Computed values

At the TPSS level, P substituting for Te (site 3 of 3) in a sheet of Sb4Se3Te3 (1 in 6) (remark: doubtful) shows a total spin moment per cell of 0.333 μ_B and a maximum local spin moment of 0.027 μ_B. At the DFT (LDA) level, the (10-10) NiAs-type chromium antimonide surface (13.5 Å thick film) (remark: doubtful) shows a net spin moment of 1.23 μ_B/atom. At the DFT-PBE level, a (0001) thin film of Pt2Rh (roughly 14 Å in thickness, a {111} face of the cubic parent, outermost platinum substituted with iridium) shows an average nearest-neighbor distance of 2.690 Å, a z_max − z_min of the atomic positions of 11.08 Å and a nearest-neighbour distance from a substitution site to the rest of the slab of 2.653 Å. According to DFT-PBEsol, In3PSb2 in Imm2 (remark: without LO-TO splitting) has a top zone-centre optical mode of 304 cm^-1. According to DFT-HSE06, a (10-10) film of CdSe (about 15 Å thick, with Te for the outermost Se) has a calculated smallest direct gap of 1.449 eV. At the DFT-r2SCAN level, rhombohedral AgAsO3 in R-3c shows an atomic volume of 15.0 Å3/atom. Experimentally, AgAsO3 (Pca21) has a volume of 13.57 Å³/atom (diffraction). According to PET-OMAD-S (machine-learned potential), a neutral Ta-site vacancy (VTa) (4-fold site) in orthorhombic Ta5Ge3 in Fmmm (32-atom supercell, Ta-rich conditions) has a ΔEf of 1.65 eV. At the HSE06@PBE level, the (11-20) surface of KBiS2 in R-3m (8.2 Å film) shows a calculated smallest direct gap of 2.742 eV. Experimentally, bulk KBiS2 (alloy, Fm-3m) has a band gap of 1.23 eV (diffuse reflectance). At the DFT-PBEsol level, the (001) facet of monoclinic YNbO4 (yttrium niobate) in P21 (15.8 Å thick film) shows a surface energy σ of 1.81 J/m2. At the RPBE level, trigonal HfZrVN3 in P3m1 (remark: doubtful) shows an electronic DOS in a window of about ±0.4 eV centered on the Fermi energy of 0.547 states/eV per atom. According to PET-OMat-S (machine-learned potential), a neutral S vacancy (site 2 of 2) in Zn2SeS in P3m1 (32-atom cell, from the pure elements) has a ΔEf of 3.53 eV. At the DFT-r2SCAN level, tetragonal zirconia shows a calculated smallest direct gap of 4.696 eV. Measurements on ZrO2 (tetragonal, P42/nmc) find a smallest direct gap of 5.87 eV (film, nanostructure, 5 nm layers in Al2O3 nanolaminate, Al2O3 absorption subtracted, optical transmission and reflection). At the rSCAN level, orthorhombic CdZnSnO4 in Pmc21 (remark: doubtful: it includes the strain energy of another functional's geometry) shows a formation energy of -1.56 eV atom⁻¹. At the DFT (LDA) level, a free-standing 2D crystal of alpha-platinum dioxide in P-3m1 (1-layer) shows an ionisation energy of 7.08 eV. According to RPBE, a Ti substitutional on Zr (TiZr) (site 2 of 2) in orthorhombic ordered Hf0.25Zr0.75O2 in Pmm2 (on 1 of 6 sublattice sites) (remark: doubtful: it includes the strain energy of another functional's geometry) has a substitution energy E_sub of 1.22 eV. According to AM05, the (11-20) trigonal CoRhAl surface in P3m1 (5.4 Å thick film) has a surface energy σ of 2.40 J/m2.